Simulation summary

According to GGA-PBEsol, ZrTi₂MoZn₂ in Cmmm, orthorhombic has a volume of 16 Å³/atom.
According to SevenNet-l3i5 (machine-learned potential), NiAl₂Se₄ in C2/m, monoclinic (remark: not the ground state) has an energy of formation of -0.6 eV/atom.
At the B3PW91 level, Hf2SnGeO8 in I-4m2 shows a calculated smallest direct gap of 5.329 eV.
At the revTPSS level, Pb3GeS2SeTe in I4mm shows a calculated band gap of 0.3 eV.
According to HSE12s, cubic Nb₃Sn (-2% biaxial strain in the (110) plane) has a volume of 18 Å³/atom. When unstrained Nb3Sn (Pm-3n) is measured, the volume is 18.33 Å³/atom (diffraction).
According to r²SCAN, SrAuSe2 in C2/m (remark: doubtful: the cells may differ in a second way, such as a distortion that only some of them made, so their differences needn't come from the stated change) has a density of states within about 0.2 eV of the Fermi level of 0.930 states/eV per atom and a mean Fermi velocity of 2.340 10⁵ m/s.
According to PET-OMAD-S (machine-learned potential), dolomite CaMgC₂O₆ in R-3, rhombohedral (+1.6% uniaxial strain along [11-20], other dimensions held) has an energy relative to the unstrained cell of 1.675 meV/atom and a uniaxial stress, positive in tension of 3.067 GPa.
According to MS-PBEl, Cs2KTiF6 in Fm-3m (-2.25% biaxial strain in the (111) plane, other dimensions held) (remark: doubtful: the cells may be in different spin or electronic states, so their differences needn't come from the stated change) has a density of states within about 0.2 eV of the Fermi level of 0.558 states/eV per atom.
According to HSE, Li₂BaSiO₄ in I-42m, tetragonal (+1% biaxial strain in the (100) plane) has a mean electron mass of 0.51 m_e.
At the r²SCAN level, Ba₂TaPbO₆ in P4/mmm, tetragonal shows a volume of 15 Å³/atom.
At the r²SCAN level, CoB in Pnma shows a volume of 8 Å³/atom. In experiments on it, the volume is 7.86 Å³/atom (diffraction).
According to r²SCAN, Sc₂PtAl₄Sn₂ in I4/mmm, tetragonal has a volume of 20 Å³/atom.
At the PET-OMat-S (machine-learned potential) level, Cs2MnF5 in P4/mmm (+1.5% biaxial strain in the (001) plane) (remark: not the ground state) shows an energy relative to the unstrained cell of 1.032 meV/atom and a mean in-plane stress, positive in tension of 0.473 GPa.
According to PET-OMat-S (machine-learned potential), Pb₄PSbBr₂ in P2/m, monoclinic has a lowest optical phonon at the zone centre (negative if imaginary) of 11.75 cm⁻¹.
According to r2SCAN0, C12H16CdN2S8 in C2/m has a calculated smallest direct gap of 3.278 eV.
According to GGA-PBEsol, Ca₂Nb₂O₇ in C2/m, monoclinic (-2% biaxial strain in the (001) plane) has a volume of 16 Å³/atom. Measurements on unstrained Ca2Nb2O7 (Pna21) find a volume of 12.73 Å³/atom (293 K, diffraction).